Calculated properties

6H-SiC in P6₃mc, +2.4% biaxial strain in the (11-20) plane, other dimensions held
functional: PET-OMat-S (machine-learned potential)
E(ε) − E(0): 19.68 meV/atom
direction-averaged in-plane stress σip (positive for tension): 11.91 GPa

Bi2O2Se in I4/mmm, +4.5% uniaxial strain along [001]
functional: HSE06@PBE
computed band gap: 1.19 eV

In₃GaP₄ in Amm2, +1.12% shear strain between [100] and [010]
functional: HSE06@PBE
computed direct band gap: 1.323 eV
experimental value: In0.75Ga0.25P (P63mc): band gap = 1.6 eV (nanostructure, 10 K, photoluminescence assigned to band-to-band emission)

TiWCo₄ in F-43m
functional: SCAN
density of electronic states g(E) within roughly 0.2 eV on either side of the Fermi level: 0.756 states/eV per atom
spin polarization P close to the Fermi level: 10.83 %
maximum local spin moment: 1.475 μ_B